Calculations on monoclinic GdGeO in C2/m, monoclinic with r2SCAN meta-GGA yield a magnetization M of 0.00 Bohr magnetons per atom. With BEEF-vdW, we obtain for tetragonal MnLaAs in P4/nmm, tetragonal a magnetization M of 0.42 Bohr magnetons per atom. Calculations on rhombohedral FeMnF6 in R-3, rhombohedral with GGA-PBEsol (remark: not the ground state) yield a magnetization M of 0.98 Bohr magnetons per atom. Calculations on tetragonal Al4FeMn3 in P4/mmm, tetragonal (under biaxial strain of +1.5% in the (110) plane) with v2-sregTM yield a magnetization M of 0.78 Bohr magnetons per atom. With r²SCAN+rVV10, we obtain for Co4Ga3Ge in P4/mmm a magnetization M of 0.29 Bohr magnetons per atom. Calculations on theta-MnN (uniaxial strain ∥ [110]: +3%) with AM05 yield a magnetization M of 0.00 Bohr magnetons per atom. With HSE06 hybrid DFT, we obtain for monoclinic CuAcF6 in C2/m, monoclinic (under 7.5 GPa) a magnetization M of 0.00 Bohr magnetons per atom. Calculations on CoS in P4/nmm with HISS yield a magnetization M of 0.35 Bohr magnetons per atom. Calculations on orthorhombic CrCuO2 in Cmcm, orthorhombic (uniaxial strain ∥ [100]: -3%) with HSE06 hybrid DFT yield a magnetization M of 0.00 Bohr magnetons per atom. With HSE06 hybrid DFT, we obtain for tetragonal VPb2O4 in I4/mmm, tetragonal (in the Ba2VO4 lattice) a magnetization M of 0.14 Bohr magnetons per atom. Calculations on tetragonal ordered Co4Si0.5Ge0.5 in P4/m, tetragonal with HSE06 hybrid DFT yield a magnetization M of 1.39 Bohr magnetons per atom. With HSE06 hybrid DFT, we obtain for VTe2 in P-6m2 (on the lattice of MoTe2) a magnetization M of 0.33 Bohr magnetons per atom. Calculations on CrCu3 in Fm-3m with r2SCAN meta-GGA (remark: not the ground state) yield a magnetization M of 0.96 Bohr magnetons per atom. With GGA-PBEsol, we obtain for TiV3O6 in R3 a magnetization M of 0.34 Bohr magnetons per atom. Calculations on tetragonal Al4FeCr3 in P4/mmm, tetragonal with r2SCAN meta-GGA (remark: not the ground state) yield a magnetization M of 1.31 Bohr magnetons per atom. With HSEsol, we obtain for orthorhombic AlCo3Mn2 in Cmmm, orthorhombic (under biaxial strain of +2.25% in the (100) plane) a magnetization M of 1.97 Bohr magnetons per atom. Calculations on cubic Ru4CrV3 in Im-3m, cubic with WC yield a magnetization M of 0.39 Bohr magnetons per atom. With HSE06 hybrid DFT, we obtain for monoclinic Ni2VCa2 in C2/m, monoclinic a magnetization M of 0.00 Bohr magnetons per atom. Calculations on tetragonal RuCrZrTi in P4mm, tetragonal with r²SCAN+SOC yield a magnetization M of 0.42 Bohr magnetons per atom. With DFT-LDA, we obtain for MnFePt2Ni4 in C222 a magnetization M of 1.10 Bohr magnetons per atom. Calculations on Ca2VO4 in Fd-3m with AM05 yield a magnetization M of 0.14 Bohr magnetons per atom. Calculations on GeMoO4 in I41md with BLYP yield a magnetization M of 0.27 Bohr magnetons per atom. With r²SCAN+rVV10, we obtain for Cu2Sb-type AlMnGe a magnetization M of 0.78 Bohr magnetons per atom. Experiment gives it a saturation moment per atom of 0.567 μB (Cu2Sb type). Calculations on rhombohedral CrSiTe3 in R-3, rhombohedral with rVV10 yield a magnetization M of 0.60 Bohr magnetons per atom. In the lab, it shows a saturation moment per atom of 0.56 μB (single crystal, 2 K, vibrating sample magnetometry).